When GaInO4Zn (R3m) (uniaxial strain ε = -0.75% along [1-100]) is calculated with mBJ, the calculated smallest direct gap is 2.902 eV. Measurements on unstrained GaInO4Zn (R-3m) find a band gap of 3.27 eV (powder, optical gap).
We ran r2SCAN+rVV10 on Hg3I3N (Pm) and found that its volume per atom is 30.5 Å³ per atom.
We ran rVV10 on GeTe3Y (P-31m) and found that its density is 5.276 g/cm3, its mean nearest-neighbour (NN) spacing is 2.710 Å, its lattice parameter a is 7.397 Å, its length of lattice vector c is 7.231 Å and its average nearest-neighbor distance at the 6-coordinate Y site is 3.134 Å.
We ran r2SCAN meta-GGA on CsIrSe2 (P63/mmc) and found that its calculated band gap is 1.28 eV.